First-principles data

We ran LDA on Ba₂CoOsO₆ in P4/mmm (P4/mmm-ordered, unlike-pair fraction 33%) (remark: doubtful: it includes the strain energy of another functional's geometry) and found that its energy relative to the Fm3̄m ordering is 26.06 meV atom⁻¹.

Experiment gives unstrained C6H7N3O3 (P21/c) a volume of 9.46 Å³/atom (173 K, diffraction). We ran PET-OMat-S+D3(BJ) (machine-learned potential) on C₆H₇N₃O₃ in P2₁/c (-0.8% biaxial strain parallel to (001)) and found that its cell volume per atom is 9.2 Å3/atom.

When tetragonal AGS (ε_biax = +1.6% in the (110) plane, all other strains zero) is calculated with HSE06, the mean nearest-neighbour (NN) spacing is 2.377 Å, the shortest S–neighbor distance in the first coordination shell is 2.305 Å and the longest S bond length in the first coordination shell is 2.610 Å.

We ran PBEsol+DMFT on Co₂AlSi₂ in P3̄m1 (-2% biaxial strain parallel to (0001)) and found that its highest long-lived on-site d-electron moment in the paramagnetic (PM) phase is 0.030 μB, its largest unscreened (instantaneous) d-shell local moment is 1.274 μB and its quasiparticle mass enhancement is 1.169.

Measurements on SiC (3C, F-43m) find a smallest direct gap of 6.0 eV (298 K). When silicon carbide in P6₃/mmc is calculated with rev-vdW-DF2, the calculated direct band gap is 0.882 eV.

We ran r2SCAN+rVV10 on LaTiAl2O6 in P4/mmm (on the lattice of LaYAl2O6) and found that its N(E) within ~0.2 eV of EF is 0.139 states/eV per atom, its spin polarisation near the Fermi level is 100 % and its largest local magnetic moment (spin contribution) is 1.074 μB.

When HgInTeI in P3m1 (-1.6% biaxial strain parallel to (0001)) is calculated with MACE-MPA-0+D3(BJ) (machine-learned potential), the cell volume per atom is 35.7 Å3/atom.

When ScAl₂Ga₆ in P6/mmm is calculated with MACE-MPA-0 (machine-learned potential) (remark: doubtful: it relaxed to a cell whose proportions differ from the given one's by over 8%), the K0 is 64 GPa.

When EuAgTeF in P4/nmm is calculated with r²SCAN, the me* is 0.23 m0.

When TaW₂Ag in Fm3̄m is calculated with r²SCAN, the cell volume per atom is 16.7 Å3/atom.

Measurements on unstrained Ag2GeS3 (Cmc21) find a band gap of 2.04 eV (powder, UV-vis diffuse reflectance). When Ag₂GeS₃ in Cmc2₁ (ε_[010] = -2.4%, uniaxial) is calculated with HSE06, the calculated bandgap is 1.76 eV.

We ran SCAN on Y3ZrIr2Rh2 in P4mm and found that its calculated bandgap is 0.00 eV.

When Ag4SrCS in P-6m2 is calculated with r²SCAN, the volumetric mass density is 6.327 g/cm3, the mean nearest-neighbour (NN) spacing is 2.368 Å, the unit cell dimension a is 4.779 Å, the unit-cell edge length c is 7.474 Å and the d_avg (Ag site to first-shell neighbours) is 2.925 Å.

We ran PBEsol on Ta₆CoC₃S₆ in C2/m and found that its ΔHf is -0.94 eV per atom.

When HgAt in Fm3̄m is calculated with HSE06, the calculated bandgap is 0.00 eV.

When MgSiO3 post-perovskite in Cmcm is calculated with SCAN, the optical transition energy (median) is 14.44 eV.

When Co3InSn2 in P4mm is calculated with LDA, the net spin moment is 0.58 μ_B/atom.

When FeAlSi₂ in Cmcm (ε_[001] = +1.5%, uniaxial) is calculated with r²SCAN, the N(E) within ~0.2 eV of EF is 0.335 states/eV per atom, the E_strain is 2.105 meV atom⁻¹ and the axial stress under uniaxial loading (tensile positive) is 3.667 GPa.

We ran PBEsol on NiCo₆Ag in P4/mmm (remark: without LO-TO splitting) and found that its highest phonon wavenumber at q = 0 (without LO–TO splitting) is 276 cm⁻¹.

We ran PET-OMat-S+D3(BJ) (machine-learned potential) on C8H9NSe in P-1 and found that its cell volume per atom is 10.2 Å3/atom.

In the lab, Ni0.75Pd0.25 (alloy, Fm-3m) shows a saturation moment per atom of 0.59 μB. We ran r²SCAN on Ni₃Pd in I4/mmm (spin-polarized, FM) and found that its net spin moment is 0.66 μ_B/atom.

We ran SevenNet-0 (machine-learned potential) on Fe₅Co₂Ni in P4₂/mmc and found that its ΔHf is -0.06 eV per atom.

When HfTa₄W₅ in P4/mmm is calculated with PBEsol (remark: doubtful: two programs disagree under PBEsol), the n(589 nm) is 2.737, the extinction coefficient k at 589 nm is 2.953 and the extinction coefficient k at 193 nm is 3.378.

When CaCdPH in P6₃mc (+2% biaxial strain parallel to (0001)) is calculated with TASK, the direction-averaged hole mass mh (harmonic mean) is 0.930 m0.